First-principles data

We ran r²SCAN on the (110) surface plane of Pt5Ag4 (#139) (12.0 Å film) and found that its surface energy is 1.45 J m⁻².
We ran PBE0 on GaS (#166) and found that its calculated largest energy gap near the Fermi level is 3.106 eV and its calculated energy gap between occupied and unoccupied states is 3.106 eV. In the lab, GaS (3-layer polytype, R-3m) shows a band gap of 2.55 eV (film, room-temperature photoluminescence).
When the neutral point defect V_Se (site 1 of 2) in Hf3Se2Te4 (#156) (36-atom cell) is calculated with v2-sregTM (remark: doubtful), the density of states within about 0.4 eV of the Fermi energy is 0.307 states/eV per atom.
We ran MACE-MPA-0 (machine-learned potential) on the point defect Zn_Ga (site 3 of 4) in Ga4AlP2Sb3 (#160) (1 in 16) and found that its substitution energy is 0.10 eV.
We ran HSE06+D3 on HfSn2PtSe8 (#8) and found that its calculated electronic band gap is 1.24 eV.
We ran LDA on the neutral point defect Pt_Rh in RhPtSi (#216) (48-atom cell, from the pure elements) and found that its E_f is -0.06 eV.
We ran r²SCAN on the (11-20) surface plane of KPtF6 (#166) (7.6 Å film) and found that its WF is 8.65 eV.
We ran PBEsol on Mg2Cd3SeTe4 (#160) and found that its lowest q = 0 optical phonon frequency ν_opt (minus sign if imaginary) is 19.88 cm^-1.
When the neutral point defect V_Ti in TiNbAlN (#187) (32-atom cell, from the pure elements) is calculated with PET-OMat-S (machine-learned potential), the E_f is 3.04 eV.
When Cd substituting for Hg in a sheet of HgI2 (1 in 8) is calculated with HSEsol, the calculated largest energy gap near the Fermi level is 3.029 eV and the calculated energy gap between occupied and unoccupied states is 3.029 eV.
When Fe6Pd3PtNi4 (#1) is calculated with r²SCAN, the atomic volume is 12.6 Å³/atom.
When Te4O4SeS3 (Cm) is calculated with SCAN0, the calculated electronic band gap is 3.14 eV.
When the (10-10) surface of ZrCoZn (P-62m) (17.6 Å film) is calculated with PBEsol, the surface energy is 2.10 J m⁻².
We ran PBEsol on HfNb2Sn (#11) and found that its lowest q = 0 optical phonon frequency ν_opt (minus sign if imaginary) is 40.11 cm^-1.
When the (101) surface plane of Pd4Te (#114) (7.9 Å film) is calculated with LDA, the calculated electronic band gap is 0.00 eV.
We ran r²SCAN on Y2CoZn (P4/mmm) and found that its density of states within about 0.4 eV of the Fermi energy is 0.614 states/eV per atom, its spin polarization around the Fermi energy is 3.80 % and its largest on-site spin moment is 1.534 μ_B.
We ran r²SCAN on the (100) surface plane of TiNiGeSi (#31) (3.8 Å film) and found that its calculated electronic band gap is 0.00 eV.
We ran HSE06 on RbICl (#2) and found that its length of lattice vector a is 4.700 Å, its b-axis length is 4.702 Å and its lattice parameter c is 11.91 Å.
We ran r²SCAN on the point defect Bi_Ti (next to 3 C and 1 N) in Ti8C3N2 (#12) (1 in 16) and found that its length of lattice vector a is 10.64 Å, its b-axis length is 6.020 Å, its lattice parameter c is 5.444 Å, its average of the 4 shortest interatomic distances from the doping site is 2.521 Å and its relative variation of the volume per atom is 3.698 %.
When the point defect Ti_Fe in CuAl2-type FeSn2 (25% Ti) is calculated with r²SCAN (remark: not the ground state; doubtful), the density of states within about 0.4 eV of the Fermi energy is 0.530 states/eV per atom, the spin polarization around the Fermi energy is -17.84 %, the total spin magnetic moment of the cell is 5.175 μ_B and the largest on-site spin moment is 2.639 μ_B.
When the neutral point defect O_i in Sr3Ta4O12 (#204) (38-atom cell, from the pure elements) is calculated with HSE06 (remark: doubtful: it includes the strain energy of another functional's geometry), the E_f is -2.31 eV.
When BaZnIn3 (#107) is calculated with PBEsol, the density of states within about 0.4 eV of the Fermi energy is 0.358 states/eV per atom.
When the point defect Si_P (10-fold site) in Cs3RbCu2P2 (#6) (1 in 8) is calculated with r2SCAN+D4, the substitution energy is 2.09 eV.
We ran PBEsol on SrZnSn2 (#11) and found that its density of states within about 0.4 eV of the Fermi energy is 0.252 states/eV per atom.